DFT results

MgCuSe$_{2}$ (space group P-6m2, No. 187) by PBEsol -> mean atomic volume 22 Å³/atom
C$_{6}$H$_{12}$N$_{2}$Te$_{4}$ (space group P-1, No. 2) by PBEsol+D3(BJ) -> calculated smallest valence-to-conduction band gap at the same k-point 0.787 eV
Ti2NiLi5 (space group I4/mmm) by r2SCAN+rVV10 -> mean atomic volume 15 Å³/atom
Al7N2P2Sb3 (space group R3m) by r²SCAN -> mean atomic volume 21 Å³/atom
γ′-Ni$_{3}$Al by r²SCAN -> θ$_{D}$ from the mean sound velocity 544.0 K; vs measured: Debye temperature 438 K (single crystal, from elastic constants, from elastic moduli, Leibfried method)
HfTi$_{2}$Se$_{6}$ (space group C2/m, No. 12) by HSE06+D3(BJ) (remark: doubtful) -> calculated smallest valence-to-conduction band gap at the same k-point 0.448 eV
HfZr$_{2}$Ge$_{2}$ (space group P3m1, No. 156) by LDA -> electronic density of states near the Fermi level (within about 0.2 eV) 0.647 states/eV per atom
Mn$_{3}$Co (space group Immm, No. 71) by r²SCAN -> mean atomic volume 14 Å³/atom
Nb3Mo2Co (space group Cmmm) by r²SCAN -> mean atomic volume 16 Å³/atom
epsilon-FeSi (space group P213), -4.5% biaxial strain in the (110) plane, other dimensions held by HSE06 -> calculated electronic band gap 1.4 eV; vs measured: unstrained FeSi (B20, P213): band gap 0.06 eV (approximate value)
Cr$_{4}$Al$_{3}$ (space group I4/mmm, No. 139), biaxially strained by +0.8% in the (001) plane by PBEsol+DMFT -> calculated electronic band gap 0.0 eV
FeMoSe$_{4}$ (space group P2/c, No. 13) by PET-OMat-S (machine-learned potential) -> enthalpy of formation -0.3 eV atom⁻¹
Fe$_{4}$ZnGaN$_{2}$ (space group P-6m2, No. 187) by PBEsol (remark: doubtful: it relaxed to a cell whose proportions differ from the given one's by over 8%) -> enthalpy of formation -0.2 eV atom⁻¹
TaRuAgO$_{6}$ (space group P312, No. 149) by rMS-RPBEl -> electronic density of states near the Fermi level (within about 0.2 eV) 0.262 states/eV per atom, DOS spin polarization near E$_{F}$ 78.44 %, largest local spin magnetic moment μ$_{spin}$ 1.549 μ_B
Pb$_{2}$ScTaO$_{6}$ (space group Pmm2, No. 25), in the unit cell of Pb$_{2}$FeTaO$_{6}$ by SCAN+rVV10 -> calculated electronic band gap 2.9 eV
BaAgNaSe$_{2}$ (space group Cmme, No. 67) by SevenNet-l3i5+D3(BJ) (machine-learned potential) -> mean atomic volume 26 Å³/atom
InAl$_{2}$C (space group P6$_{3}$/mmc, No. 194), at p = 6 GPa by PET-MAD-S 1.6 (machine-learned potential) -> mean atomic volume 14 Å³/atom
SrCa3Ru2Ga2 (space group Cm), +3.38% shear strain between [010] and [100] by r²SCAN -> calculated electronic band gap 0.0 eV
brookite (TiO$_{2}$) by mBJ -> conduction-band effective mass 1.89 mₑ; vs measured: TiO2 (anatase, I41/amd): electron mass 1 m_e (smallest effective mass, slightly oxygen-deficient)
HfTi$_{3}$CrC$_{5}$ (space group R3m, No. 160) by SCAN+rVV10 -> electronic density of states near the Fermi level (within about 0.2 eV) 0.287 states/eV per atom
Mn2Mo3Pt2Ni3 (space group P4/mmm) by r2SCAN-L -> magnetic moment per atom 0.8 μB per atom
MnCo$_{2}$InN (space group P4/mmm, No. 123) by PBEsol -> elastic stiffness c13 84.94 GPa, elastic stiffness c33 181.2 GPa, elastic stiffness c44 53.55 GPa, largest local spin magnetic moment μ$_{spin}$ 2.161 μ_B, MCA energy (positive for easy-axis anisotropy) -0.052 meV per atom, magnetocrystalline anisotropy energy density (positive for an easy axis) -0.752 MJ/m³
Co$_{4}$NiPd$_{3}$ (space group R-3m, No. 166) by PBEsol -> mean atomic volume 12 Å³/atom
Ca$_{4}$TiN$_{4}$ (space group P-1, No. 2), -2% [001] uniaxial strain by PBEsol -> mean atomic volume 15 Å³/atom; vs measured: unstrained Ca4TiN4 (P-1): volume 15.77 Å³/atom (diffraction)